DFT results

## CuFeSe2 (space group P3m1)
GGA-PBE results
volume: 21.6 Å³/atom
measured: CuFeSe2 (P-42c): volume = 21.12 Å³/atom (diffraction)

## Zr₂HfCN₂ (space group P3m1, #156), at 8 GPa
GGA-PBE results
volume: 11.9 Å³/atom

## PbHfSr₂O₆ (space group P4/m, #83)
GGA-PBE results
volume: 14.6 Å³/atom

## Mg₂BVO₆ (space group R3, #146), -3% uniaxial strain along [11-20]
PET-MAD-S 1.6 (machine-learned potential) results
volume: 9.4 Å³/atom